Calculated properties

| Compound | Space group | System | measured | Theory | Remark | Result |
|---|---|---|---|---|---|---|
| wurtzite gallium nitride | P63mc | on the r2SCAN structure | cohesive energy = 4.64 eV per atom (wurtzite) | RPA | - | cohesive energy 4.38 eV per atom |
| KTP-type thallium titanyl phosphate | - | - | - | r2SCAN+D3 | D3 may have made this false | static relative permittivity 25 |
| wurtzite cadmium selenide | - | - | electronic permittivity = 6 | r2SCANh | - | optical dielectric constant 5.98 |
| cubic barium titanate | - | - | BaTiO3 (P4mm): formation enthalpy = -3.448 eV/atom (298 K) | RPBE | - | formation enthalpy -2.9 eV per atom |
| CsCl-type LuPd | Pm-3m | - | volume = 19.91 Å³/atom (diffraction) | optB88-vdW | - | volume per atom 20 Å3/atom |
| CaCuP2O7 | P21/c | - | - | r2SCAN+D3 | - | formation enthalpy -2.4 eV per atom |
| calcite calcium carbonate | R-3c | - | bulk modulus = 76.8 GPa (calcite) | r2SCAN+D3 | - | bulk modulus B0 86 GPa |
| Pb4V2O4(Se2O5)(SeO3)4 | Fdd2 | - | a = 12.215, b = 25.029 Å (single crystal, 296 K, single-crystal X-ray diffraction, on the paper's own axes) | r2SCAN+D3 | - | a 12.265 Å; cell parameter along the b axis 24.684 Å; c lattice constant 12.956 Å |
| 1T-chromium ditelluride | P-3m1 | - | - | r2SCAN+rVV10 | - | formation enthalpy -0.4 eV per atom |
| orthorhombic strontium hafnate | Pnma | - | - | r²SCAN | - | volume per atom 14 Å3/atom |
| Ba2YInTe5 | Cmc21 | - | - | r2SCAN+rVV10 | - | cohesive energy 4.23 eV per atom |
| Nb3Ir | Pm-3n | - | Debye temperature = 409 K (A15) | RPBE | - | longitudinal sound velocity 5.57 km/s; transverse sound velocity 3.00 km/s; Debye characteristic temperature 381 K |
| C-type lanthanum oxide | - | - | La2O3 (C-form, Ia-3): optical gap = 5.6 eV (film, onset of strong absorption, UV absorption edge) | vdW-DF3-opt2 | - | calculated band gap 3.3 eV |
| NaCl-type lithium hydride | - | - | electronic permittivity = 3.6 (NaCl type, infrared reflectivity oscillator fit) | RPBE | - | optical dielectric constant 4.15 |
| orthoferrite SmFeO3 | - | - | optical gap = 2.06 eV | LAK | 4f levels left out | calculated direct band gap 2.13 eV |
| Ba2CuTeO6 | C2/m | - | - | MS2 | without LO-TO splitting | ω_max(Γ) 688 cm^-1 |
| wurtzite zinc oxide | - | - | zone-centre TO phonon = 407 cm⁻¹ (wurtzite, E1 (E perpendicular to c)) | r²SCAN | the highest polar mode's | νTO(Γ) 398 cm^-1 |
| griceite (lithium fluoride) | - | - | zone-centre TO phonon = 308 cm⁻¹ (rock-salt) | rVV10 | - | νTO(Γ) 296 cm^-1 |
| AlB2-type terbium diboride | - | - | volume = 12.20 Å³/atom (diffraction) | AM05 | - | volume per atom 12 Å3/atom |
| AuCu3-type LuPt3 | - | - | a = 4.027 Å (diffraction) | GGA-PBEsol | - | a 4.027 Å |
| ZnWO4 | P2/c | - | highest zone-centre phonon = 906.9 cm⁻¹ (Raman scattering) | r2SCAN+rVV10 | without LO-TO splitting | ω_max(Γ) 906 cm^-1 |
| CaFeSi2O6 | C2/c | - | - | PBE+D3 | in its own antiferromagnetic order | net spin moment 0.0 μB per atom |
| CsCl-type cesium auride | - | - | - | HSE06+D3 | - | calculated direct band gap 1.59 eV |
| CsGdCdSe3 | Cmcm | on the r2SCAN+rVV10 structure | band gap = 2.6 eV (single crystal, (010) face) | LAK | - | calculated band gap 2.9 eV |